{"formula": "stishovite (SiO2)", "sg": "P42/mnm", "case": "(110) surface, 14.7 Å film", "xc": "PBE", "electron affinity [eV]": 3.85, "measured": "SiO2 (amorphous): electron affinity 0.9 eV (300 K, approximate)"}
{"formula": "beta-Zn2V2O7", "case": "(110) slab, 5.0 Å film", "xc": "HSE06", "electron affinity [eV]": 4.82}
{"formula": "trigonal F3 Lu1", "sg": "No. 164", "case": "(10-10) slab, 13.2 Å film", "xc": "PBEsol", "electron affinity [eV]": 1.98}
{"formula": "Si", "case": "(110) slab, 7.7 Å film, hydrogen-capped", "xc": "PBEsol", "electron affinity [eV]": 3.62}
{"formula": "beta-MgCl2", "sg": "P-3m1", "case": "sheet, 3 layers", "xc": "PBE+D3(BJ)", "electron affinity [eV]": 2.30}
{"formula": "polar orthorhombic ZrO2", "case": "(100) slab, 10.5 Å film", "xc": "r2SCAN+rVV10", "remark": "doubtful: the cells may differ in a second way, such as a distortion that only some of them made, so their differences needn't come from the stated change", "electron affinity [eV]": 3.66, "measured": "ZrO2 (phase not stated): electron affinity 2.4 eV"}
{"formula": "argutite (GeO2)", "case": "(101) slab, 9.7 Å film", "xc": "r2SCAN", "electron affinity [eV]": 5.52}
{"formula": "beta-GaS", "case": "sheet, 3 layers", "xc": "PBE+D3(BJ)", "electron affinity [eV]": 3.94}
{"formula": "hexagonal S2 W1", "sg": "No. 194", "case": "sheet, 3 layers", "xc": "LDA", "electron affinity [eV]": 4.26, "measured": "S2 W1 (R3m): electron affinity 3.62 eV (film, 1 layer, inverse photoemission with UPS)"}
{"formula": "InScAl2O6", "sg": "P21/c", "case": "(010) surface, 7.7 Å film", "xc": "PBEsol", "electron affinity [eV]": 3.93}
{"formula": "monoclinic Ga4 S1 Se2 Te1", "sg": "No. 10", "case": "sheet, 2 layers", "xc": "PBE+D3(BJ)", "electron affinity [eV]": 3.87}
{"formula": "tetragonal Be1 P2 Sn1", "sg": "No. 122", "case": "(110) slab, 3.8 Å film", "xc": "r2SCAN+D3(BJ)", "electron affinity [eV]": 4.36}